First-principles data

LaCu2GaGe in No. 129, (100) surface, 6.3 Å film / HISS (remark: doubtful: it includes the strain energy of another functional's geometry) / surface energy 1.39 J/m2
La2Rh3Zn in No. 166, neutral antisite La on the Rh sublattice, 24-atom cell / r2SCAN meta-GGA / mean outward displacement of first-shell atoms from the defect site 0.121 Å / largest atomic shift in the host crystal 0.380 Å
Pb3SrO4 in No. 65 / MACE-MPA-0 (machine-learned potential) / bulk modulus K 89 GPa
SrIn2O4 in P21/m / SevenNet-0 (machine-learned potential) / V/N 15.3 Å3/atom [experimental value: SrIn2O4 (Pnma): volume 13.10 Å³/atom (diffraction)]
CsLi2Sb in Pmmn / mBJ / computed maximum bandgap in the neighbourhood of the Fermi energy 1.821 eV / computed highest occupied to lowest unoccupied eigenvalue gap 1.821 eV
Pd2Te3 in R-3m / r2SCAN-L / DOS within ~0.2 eV of EF 0.404 states/eV per atom
In4NAs2Bi in No. 8 / r2SCAN meta-GGA / V/N 27.1 Å3/atom
MnFe2Ni3 in No. 129, (100) surface, 7.0 Å film / MEAM (force field) / surface energy 1.98 J/m2
La4Ni3O8 (La-438) in No. 139, Sb atom occupying a Ni lattice site (site 2 of 2), 1 in 6 / r2SCAN meta-GGA / DOS within ~0.4 eV of EF 0.129 states/eV per atom / near-EF spin polarization -21.22 % / total magnetization of the cell 3.423 μB / highest spin magnetic moment among all atomic sites 1.011 μB
PdIn in No. 221, Lu atom occupying an In lattice site, 1 in 16 / HSE06 hybrid DFT / DOS within ~0.4 eV of EF 0.281 states/eV per atom
Sc2CF2, nanosheet / DFT (PBEsol) / ionisation energy 4.98 eV
IrCo2Al, (110)-oriented slab, about 7 Å thick, with Ga for the outermost Al / DFT (PBEsol) / average nearest-neighbour interatomic distance 2.445 Å / thickness excluding van der Waals radii 5.952 Å / nearest-neighbor distance between a substituted site and the rest of the film 2.487 Å
ordered Si0.5Sn0.5 in No. 82, Pb atom occupying a Si lattice site (next to 4 Si), 1 in 15 / HSE06 hybrid DFT (remark: doubtful: it includes the strain energy of another functional's geometry) / ΔE_sub 0.78 eV
GeTiTe3, neutral Ti vacancy in a sheet, 30-atom cell / r2SCAN+D3(BJ) / DOS within ~0.4 eV of EF 0.415 states/eV per atom / near-EF spin polarization 43.01 % / total magnetization of the cell 2.001 μB / highest spin magnetic moment among all atomic sites 0.655 μB
ordered Ti2CGe0.5Sn0.5 in No. 187 / PET-OMat-S (machine-learned potential) / formation energy per atom -0.79 eV per atom
CuInSn2 in P4/mmm, (110) surface, 9.1 Å film / HSE06 hybrid DFT / computed band-gap energy 0.00 eV
Ti2Au in No. 139, (001) surface, 5.6 Å film / r2SCAN meta-GGA / vacuum work function 4.05 eV
LaBiFe2O6 in No. 155 / r2SCAN meta-GGA (remark: doubtful: the cell and its end members may not have kept one structure) / ΔH_mix relative to LaFeO3 (R-3c) and BiFeO3 (R-3c) -1.660 meV per atom
RbHS (rubidium bisulfide) in No. 160 / DFT (PBEsol) / V/N 25.5 Å3/atom
Pt2GeBi in No. 57, (010) surface, 10.9 Å film / r2SCAN meta-GGA / vacuum work function 4.39 eV
Sc4InBiO in No. 11, neutral Sc vacancy (site 2 of 3), 28-atom cell, from the pure elements / r2SCAN meta-GGA / energy of formation 0.89 eV
SrCa5Zn4Ga2 in P3m1 / MACE-MPA-0 (machine-learned potential) / bulk modulus K 30 GPa
Zr3NbCu2 in P4/mmm / r2SCAN meta-GGA / DOS within ~0.2 eV of EF 1.178 states/eV per atom
NaAsS2 in Cc, neutral Na vacancy, 32-atom cell / vdW-DF-cx (remark: doubtful: the moment doesn't fit the electron count, so bands are partly filled on this k-mesh) / total magnetization of the cell 0.629 μB / highest spin magnetic moment among all atomic sites 0.130 μB